DFT (PBEsol) predicts that beta-CsCl (under an applied pressure of 1.5 GPa) has a lattice parameter a of 6.716 angstrom, a density of 3.692 g cm⁻³, a nearest-neighbor distance averaged over all atoms of 3.358 angstrom, a minimum distance from Cl to its nearest neighbors of 3.358 angstrom, a maximum first-shell bond length around chlorine of 3.358 angstrom and a volume strain εV of -7.808 %. In the lab, CsCl (halite type, Fm-3m) at ambient pressure shows a density of 3.23 g/cm³ (high-temperature phase). In the lab, CsCl (rock-salt, Fm-3m) at ambient pressure shows a = 7.1 Å (high-temperature phase, above 445 C).
DFT (PBEsol) gives an atomically thin sheet of ZrSnS4 an electron affinity (EA) of 6.29 eV.
DFT (PBE) gives As2SiO5 [Cmc21] a density of 3.473 g cm⁻³, a nearest-neighbor distance averaged over all atoms of 1.728 angstrom, a lattice parameter a of 18.14 angstrom, a c of 5.400 angstrom and a mean bond length between the As site and its 5 nearest neighbours of 2.249 angstrom.
PET-OMAD-S (machine-learned potential) predicts that Hf5Al2C3 [R-3m, no. 166] (remark: without LO-TO splitting) has a highest phonon wavenumber at q = 0 (without LO–TO splitting) of 606 cm⁻¹.
DFT (r2SCAN) predicts that Bi2AlN3 [P-3m1, no. 164] (under an applied pressure of 3 GPa) has an average DOS within approximately ±0.2 eV of the Fermi level of 0.133 states/eV per atom.
DFT (PBE) predicts that Ca4BiAs [I4mm, no. 107] (under an applied pressure of 1.5 GPa) (remark: without LO-TO splitting) has a highest phonon wavenumber at q = 0 (without LO–TO splitting) of 234 cm⁻¹.
DFT (PBE) gives wurtzite InAs (remark: without LO-TO splitting) a highest phonon wavenumber at q = 0 (without LO–TO splitting) of 201 cm⁻¹. In experiments on InAs (P63mc), the highest zone-centre phonon is 217.2 cm⁻¹ (nanostructure, 78 K, Raman scattering).
MACE-MPA-0+D3(BJ) (machine-learned potential) gives In3GaSe2S2 [P3m1] (+1.5% biaxial strain in the (0001) plane) an energy difference ΔE with respect to the unstrained lattice of 3.752 meV atom⁻¹ and a mean in-plane stress (negative in compression) of 1.437 GPa.